Calculated properties

trirutile CoSb2O6
functional: PBE+U
magnetic moment per atom: 0.33 μB/atom

LuVIn [Fmm2]
functional: SCAN
magnetic moment per atom: 0.00 μB/atom

lead zirconium ruthenium oxide (Pb2ZrRuO6) [#123]
functional: DFT (r2SCAN)
magnetic moment per atom: 0.20 μB/atom

scandium bismuth iron oxide (ScBi2FeO6) [#146], +2.4% uniaxial strain along [0001]
functional: PBEsol+U
magnetic moment per atom: 0.50 μB/atom

WVSeTe3 [P3m1], -1.2% biaxial strain in the (0001) plane
functional: DFT (LDA)
magnetic moment per atom: 0.11 μB/atom

cadmium manganese zinc telluride (Cd2MnZnTe4) [#8]
functional: DFT-PBE
magnetic moment per atom: 0.62 μB/atom

BaFe2TiO6 [R3]
functional: DFT (LDA)
magnetic moment per atom: 0.00 μB/atom

zirconium iron silicide (Zr6Fe16Si7) [#225]
functional: DFT-PBE
magnetic moment per atom: 0.18 μB/atom

Mn2ZnGe2O7 [#113]
functional: DFT (r2SCAN)
magnetic moment per atom: 0.00 μB/atom

iron nickel germanide (FeNi2Ge) [#123], -2% biaxial strain in the (001) plane
functional: DFT (LDA)
remark: not the ground state
magnetic moment per atom: 0.56 μB/atom

rhodium iron cobalt silicide (RhFeCoSi) [#216]
functional: DFT (LDA)
magnetic moment per atom: 1.04 μB/atom

MnSbO3 [#99]
functional: DFT (LDA)
magnetic moment per atom: 0.00 μB/atom

hafnium vanadium titanium oxide (HfVTi2O8) [#65]
functional: vdW-DF-C09
magnetic moment per atom: 0.08 μB/atom

BaNi2Ga2O7 [C2/c]
functional: PBE+U
magnetic moment per atom: 0.00 μB/atom

iron chloride (FeCl2) [#34]
functional: DFT-PBEsol
magnetic moment per atom: 0.00 μB/atom
measured: FeCl2 (R-3m): saturation moment per atom 1.467 μB (single crystal, in a saturating field, 4.2 K, saturation magnetisation above the metamagnetic transition)

intermetallic Cu2TaCo3 [#8]
functional: DFT (r2SCAN)
magnetic moment per atom: 0.63 μB/atom

spinel FeCr2S4 [#227], at 4 GPa
functional: vdW-DF-cx
magnetic moment per atom: 0.29 μB/atom
measured: FeCr2S4 (spinel, Fd-3m) at ambient pressure: saturation moment per atom 0.227 μB

manganese aluminum arsenide (Mn2AlAs3) [#187], on the lattice of Sc2AlAs3
functional: DFT-PBEsol
magnetic moment per atom: 1.21 μB/atom

nickel iron boride (NiFe7B4) [#35]
functional: revPBE
magnetic moment per atom: 1.05 μB/atom

cesium rubidium cobalt fluoride (Cs2RbCoF5) [#127]
functional: PBE+U
magnetic moment per atom: 0.33 μB/atom

Eu2SeTe [R-3m], +1.6% biaxial strain in the (0001) plane
functional: DFT-PBE
magnetic moment per atom: 3.50 μB/atom

Ca2TiCrO6 [P4/mmm], at 12 GPa
functional: DFT-PBE
magnetic moment per atom: 0.20 μB/atom

rubidium silver iron fluoride (Rb2AgFe3F12) [#12]
functional: DFT (r2SCAN)
magnetic moment per atom: 0.28 μB/atom

cesium calcium vanadium fluoride (CsCaVF7) [#63]
functional: DFT (r2SCAN)
magnetic moment per atom: 0.10 μB/atom